Calculated properties

Q: What does hybrid DFT (HSE06) give for WTe<sub>3</sub>O<sub>12</sub> [P-1] (temperature: 300)?
A: The lattice thermal conductivity along c at 300 K by the Boltzmann equation in HSE06 is 28.01 W/(m K).

Task: estimate the hybrid DFT (HSE06) result for GeSiO4 [P3121] (temperature: 300).
Answer: lattice thermal conductivity along c at 300 K by the Boltzmann equation in HSE06 7.48 W/(m K)

Q: What does hybrid DFT (HSE06) give for Cu<sub>2</sub>HgGeTe<sub>2</sub>S<sub>2</sub> [C2] (temperature: 300)?
A: The lattice thermal conductivity along c at 300 K by the Boltzmann equation in HSE06 is 1.81 W/(m K).

Q: What does hybrid DFT (HSE06) give for chalcopyrite CuGaSe<sub>2</sub> (temperature: 300)?
A: The lattice thermal conductivity along c at 300 K by the Boltzmann equation in HSE06 is 7.80 W/(m K).

Q: What does hybrid DFT (HSE06) give for B<sub>2</sub>O<sub>3</sub>-II (temperature: 300)?
A: The lattice thermal conductivity along c at 300 K by the Boltzmann equation in HSE06 is 125.67 W/(m K).
Measurements on B2O3 (amorphous) find a thermal conductivity of 0.58 W/(m K) (300 K).

Q: What does hybrid DFT (HSE06) give for Ba3SbBO3 [P63/mmc] (temperature: 300)?
A: The lattice thermal conductivity along c at 300 K by the Boltzmann equation in HSE06 is 1.49 W/(m K).

Q: What does hybrid DFT (HSE06) give for SrGeTeO<sub>6</sub> [P312] (temperature: 300)?
A: The lattice thermal conductivity along c at 300 K by the Boltzmann equation in HSE06 is 5.50 W/(m K).

Task: estimate the hybrid DFT (HSE06) result for Zn<sub>5</sub>Te<sub>4</sub>S [Imm2] (temperature: 300).
Answer: lattice thermal conductivity along c at 300 K by the Boltzmann equation in HSE06 7.91 W/(m K)

Task: estimate the hybrid DFT (HSE06) result for BaY<sub>2</sub>F<sub>8</sub> [C2/m] (temperature: 300).
Answer: lattice thermal conductivity along c at 300 K by the Boltzmann equation in HSE06 2.56 W/(m K)
Measurements on BaY2F8 (C2/m) find a thermal conductivity of 3.5 W/(m K) (monoclinic, 300 K).

Task: estimate the HSE06+D3 result for SiSe [Cmc2<sub>1</sub>] (temperature: 300).
Answer: lattice thermal conductivity along c at 300 K by the Boltzmann equation in HSE06 14.54 W/(m K)

Q: What does hybrid DFT (HSE06) give for hexagonal perovskite Ba<sub>5</sub>Nb<sub>4</sub>O<sub>15</sub> (temperature: 300)?
A: The lattice thermal conductivity along c at 300 K by the Boltzmann equation in HSE06 is 1.58 W/(m K).

Task: estimate the hybrid DFT (HSE06) result for Ag<sub>2</sub>CdSiS<sub>4</sub> [I-4] (temperature: 300).
Answer: lattice thermal conductivity along c at 300 K by the Boltzmann equation in HSE06 0.70 W/(m K)

Q: What does hybrid DFT (HSE06) give for InAlO<sub>3</sub> [P6<sub>3</sub>/mmc] (temperature: 300)?
A: The lattice thermal conductivity along c at 300 K by the Boltzmann equation in HSE06 is 24.50 W/(m K).

Task: estimate the hybrid DFT (HSE06) result for cubic Sc<sub>2</sub>O<sub>3</sub> [Ia-3] (temperature: 300).
Answer: lattice thermal conductivity along c at 300 K by the Boltzmann equation in HSE06 14.20 W/(m K)
Experimentally, it has a thermal conductivity of 18 W/(m K) (295 K).

Q: What does hybrid DFT (HSE06) give for m-LaNbO<sub>4</sub> (temperature: 300)?
A: The lattice thermal conductivity along c at 300 K by the Boltzmann equation in HSE06 is 3.03 W/(m K).

Q: What does hybrid DFT (HSE06) give for BaSe<sub>3</sub> [P-42<sub>1</sub>m] (temperature: 300)?
A: The lattice thermal conductivity along c at 300 K by the Boltzmann equation in HSE06 is 0.80 W/(m K).
As measured, it has a thermal conductivity of 1.07 W/(m K) (polycrystal, 295 K, total thermal conductivity of a semiconductor).

Q: What does hybrid DFT (HSE06) give for Sr<sub>2</sub>GaSbO<sub>6</sub> [R-3] (temperature: 300)?
A: The lattice thermal conductivity along c at 300 K by the Boltzmann equation in HSE06 is 2.87 W/(m K).

Task: estimate the hybrid DFT (HSE06) result for Cd<sub>2</sub>SiO<sub>5</sub> [Imm2] (temperature: 300).
Answer: lattice thermal conductivity along c at 300 K by the Boltzmann equation in HSE06 2.73 W/(m K)

Q: What does hybrid DFT (HSE06) give for chalcopyrite AgAlS2 [I-42d] (temperature: 300)?
A: The lattice thermal conductivity along c at 300 K by the Boltzmann equation in HSE06 is 1.34 W/(m K).

Q: What does hybrid DFT (HSE06) give for GaAlSb<sub>2</sub> [R3m] (temperature: 300)?
A: The lattice thermal conductivity along c at 300 K by the Boltzmann equation in HSE06 is 41.52 W/(m K).

Task: estimate the hybrid DFT (HSE06) result for Ag<sub>2</sub>BeSnSe<sub>4</sub> [I-4] (temperature: 300).
Answer: lattice thermal conductivity along c at 300 K by the Boltzmann equation in HSE06 1.22 W/(m K)

Q: What does hybrid DFT (HSE06) give for defect chalcopyrite HgGa<sub>2</sub>S<sub>4</sub> (temperature: 300)?
A: The lattice thermal conductivity along c at 300 K by the Boltzmann equation in HSE06 is 3.08 W/(m K).

Task: estimate the hybrid DFT (HSE06) result for ZrSi2O6 [C2/c] (temperature: 300).
Answer: lattice thermal conductivity along c at 300 K by the Boltzmann equation in HSE06 2.87 W/(m K)

Task: estimate the hybrid DFT (HSE06) result for Cu3PSe4 [I-42m] (temperature: 300).
Answer: lattice thermal conductivity along c at 300 K by the Boltzmann equation in HSE06 2.55 W/(m K)